| Compound | Space group | Case | Functional | Remark | Result | observed |
|---|---|---|---|---|---|---|
| MgAl7Sb8 | F-43m, no. 216 | - | r2SCAN meta-GGA | - | mean E_vac for a set of vacancies 1.25 eV | - |
| C49 TiSi2 | Cmcm, no. 63 | (131) surface, slab: large | the study of adsorption in BEEF-vdW (on RPBE's structures) | - | standard deviation of the hydrogen adsorption energy over the BEEF-vdW ensemble 0.06 eV; standard deviation of the nitrogen adsorption energy over the BEEF-vdW ensemble 0.28 eV; σ_BEEF-vdW(ΔE_ads(H) − ΔE_ads(N)) 0.25 eV | - |
| NiCr2O7 | P21, no. 4 | - | r2SCAN+U | - | volume 14.9 A^3/atom | - |
| PtBr2F2 | Pmna | - | rev-vdW-DF2 | - | magnetic moment per atom 0.00 Bohr magnetons per atom | - |
| Zr4Pt7Zn5 | P-43m, no. 215 | - | HSE06 hybrid DFT | - | calculated band gap Eg 0.00 eV | - |
| ThTe2 | P-3m1 | - | r2SCAN+D4 | - | volume 40.7 A^3/atom | - |
| Sb3Te2S2 | C2/m | - | r2SCAN+rVV10 | - | heat of formation -0.10 eV atom⁻¹ | - |
| Na5Ca7Co4N12 | C2, no. 5 | - | r2SCAN meta-GGA | - | shear modulus μ 35 GPa; E-modulus 90 GPa | - |
| Ag2Ru2O7 | Fd-3m, no. 227 | - | r2SCAN meta-GGA | - | largest local moment 1.16 μB; saturation magnetisation μ_0M_s 0.15 T; magnitude of the spin polarization at the Fermi level 12 %; energetic preference for ferromagnetism over the lowest-lying alternative ordering -23 meV per magnetic atom | - |
| Zr4Mn3Fe3Si2 | P-6m2, no. 187 | (20-23) surface | r2SCAN meta-GGA | - | surface energy σ 2.21 J m-2 | - |
| Ca2HfTiO6 | R3, no. 146 | - | r2SCAN meta-GGA | - | heat of formation -3.52 eV atom⁻¹ | - |
| Ca9YCu8O16Cl4 | Cmmm, no. 65 | - | r2SCAN+rVV10 | - | bulk modulus 102 GPa | - |
| KTaMoO6 | Cc | - | HSE06 hybrid DFT | - | heat of formation -2.40 eV atom⁻¹ | - |
| YAgScGaO5 | P31m, no. 157 | - | r2SCAN meta-GGA | no self-trapped carrier was found | self-trapping energy for holes 0.00 eV | - |
| BeAl2SiO6 | Pna21, no. 33 | - | HSE06 hybrid DFT | - | calculated band gap Eg 8.01 eV | - |
| SrMn3InAl7Te16 | P1 | - | HSE06 hybrid DFT | - | calculated lowest direct bandgap 2.19 eV; density 4.59 g/cm^3; energy relative to competing phases 54 meV atom⁻¹ | - |
| Mn5Co2N | Cmmm | - | r2SCAN meta-GGA | - | heat of formation -0.28 eV atom⁻¹ | - |
| BaYAgSe3 | Cmcm, no. 63 | - | r2SCAN meta-GGA | - | volume 27.2 A^3/atom | volume = 26.36 Å³/atom (diffraction) |
| Ni9RuCu2 | P-3m1, no. 164 | - | r2SCAN meta-GGA | - | volume 11.0 A^3/atom | - |
| Zr6TaIn3C6Bi2 | Pm, no. 6 | - | r2SCAN+rVV10 | - | heat of formation -0.75 eV atom⁻¹ | - |
| Zr7Sn15TaTcO48 | P1, no. 1 | - | r2SCAN meta-GGA | - | heat of formation -2.34 eV atom⁻¹ | - |
| ThTa4S8 | P63/mmc, no. 194 | - | r2SCAN meta-GGA | - | density 7.38 g/cm^3; energy relative to competing phases -13 meV atom⁻¹; cohesive energy 6.21 eV atom⁻¹ | - |
| Hf3Zr3O10Se2 | Pc, no. 7 | - | r2SCAN+rVV10 | - | heat of formation -3.43 eV atom⁻¹ | - |
| TaNb5O8(PO4)4F2 | P21/c, no. 14 | - | r2SCAN+rVV10 | - | heat of formation -2.81 eV atom⁻¹ | - |
| CaCo2Pt10Sn3 | P4/mmm, no. 123 | - | r2SCAN meta-GGA | - | largest local moment 1.96 μB; saturation magnetisation μ_0M_s 0.00 T; magnitude of the spin polarization at the Fermi level 0.00 %; energetic preference for ferromagnetism over the lowest-lying alternative ordering -23 meV per magnetic atom | - |
| Ba4Zr27InPb4 | Cmm2 | - | r2SCAN meta-GGA | - | density 6.44 g/cm^3; energy relative to competing phases 125 meV atom⁻¹; cohesive energy 4.96 eV atom⁻¹; electronic density of states at the Fermi level N(EF) 0.67 per eV per atom | - |
| CsGaSe2 | C2/c | (110) surface | r2SCAN meta-GGA | - | surface energy σ 0.12 J m-2 | - |
| Ba2LaSc4In3O2 | I4/mmm, no. 139 | - | r2SCAN meta-GGA | - | magnetic moment per atom 0.00 Bohr magnetons per atom | - |
| GaAl3N4 | Pm, no. 6 | (013) surface | r2SCAN meta-GGA | - | surface energy σ 2.37 J m-2 | - |
| Cu3MoAsSe3 | Cmc21, no. 36 | - | HSE06 hybrid DFT | - | calculated band gap Eg 1.26 eV | - |
| SrMgNi4 | F-43m, no. 216 | - | r2SCAN meta-GGA | - | largest local moment 0.42 μB; saturation magnetisation μ_0M_s 0.19 T; magnitude of the spin polarization at the Fermi level 61 %; energetic preference for ferromagnetism over the lowest-lying alternative ordering 15.4 meV per magnetic atom | - |
| GdIn11Ge6Te36 | P1, no. 1 | - | HSE06 hybrid DFT | - | calculated band gap Eg 1.19 eV | - |